Measurements on Cr2 Ga1 N1 (P63/mmc) find an ordered moment of 1.56 μB (for Cr, 6 K, neutron powder diffraction). Calculations on Cr2 Ga1 N1 (No. 160) (↑↓↑↓ spin stacking of (11-20) planes) with SOGGA yield a density of states within about 0.4 eV of the Fermi level of 0.838 states/eV per atom, a largest spin moment on one atom of 1.313 μB and an energy relative to the ferromagnetic start of -20.73 meV per Cr atom.